Computed values

According to PBEsol, SrVP$_{2}$ in I4/mmm has a c$_{33}$ of 153.7 GPa and a c$_{44}$ of 53.21 GPa.
According to PBEsol, Li$_{2}$PtH$_{4}$ in I4/mmm has a c$_{33}$ of 69.45 GPa, a c$_{44}$ of 8.33 GPa, a Poisson's ratio ν$_{H}$ in the Hill approximation of 0.303, a longitudinal sound velocity v$_{l}$ (polycrystalline) of 3.255 km/s, a transverse sound velocity v$_{t}$ of the polycrystalline aggregate of 1.729 km/s and a θ$_{D}$ from the mean sound velocity of 274.3 K.
According to LDA, CdZn$_{2}$S$_{3}$ in P3m1 (in the unit cell of CdZn$_{2}$Se$_{3}$) has a c$_{33}$ of 92.75 GPa and a c$_{44}$ of 24.60 GPa.
At the r2SCAN level, CsGeClI$_{2}$ in P4/mmm shows a c$_{33}$ of 51.08 GPa, a c$_{44}$ of 12.67 GPa, a Poisson's ratio ν$_{H}$ in the Hill approximation of 0.253, a longitudinal sound velocity v$_{l}$ (polycrystalline) of 3.102 km/s, a transverse sound velocity v$_{t}$ of the polycrystalline aggregate of 1.785 km/s and a θ$_{D}$ from the mean sound velocity of 175.7 K.
According to PBE, YScSi in I4/mmm has a c$_{33}$ of 178.9 GPa and a c$_{44}$ of 45.17 GPa.
At the LDA level, ordered Sn$_{0.75}$Si$_{0.25}$O$_{2}$ in R$\bar{3}$ shows a c$_{33}$ of 488.2 GPa, a c$_{44}$ of 106.7 GPa, a Poisson's ratio ν$_{H}$ in the Hill approximation of 0.286, a longitudinal sound velocity v$_{l}$ (polycrystalline) of 7.649 km/s, a transverse sound velocity v$_{t}$ of the polycrystalline aggregate of 4.189 km/s and a θ$_{D}$ from the mean sound velocity of 649.9 K.
Measurements on Si (Fd-3m) find a Poisson's ratio of 0.223 (isotropic average of measured elastic constants), a Vickers hardness of 12 GPa, a longitudinal speed of sound of 8430 m/s and a transverse speed of sound of 5.84 km/s. According to PBE, lonsdaleite Si has a c$_{33}$ of 205.4 GPa, a c$_{44}$ of 48.94 GPa, a Poisson's ratio ν$_{H}$ in the Hill approximation of 0.217, a theoretical Vickers hardness (H$_{v}$, empirical model) of 9.329 GPa, a longitudinal sound velocity v$_{l}$ (polycrystalline) of 8.648 km/s and a transverse sound velocity v$_{t}$ of the polycrystalline aggregate of 5.202 km/s.
According to PBEsol, OsPt$_{2}$Ni in P4/mmm has a c$_{33}$ of 468.2 GPa, a c$_{44}$ of 151.9 GPa, a Drude ħω_p (rms average over x, y and z) of 6.792 eV, a basal-plane Drude plasma energy ħω_p of 6.859 eV, a c-axis Drude plasma frequency of 6.658 eV and a directionally averaged resistivity–mean free path product of 5.029 10⁻¹⁶ Ω m².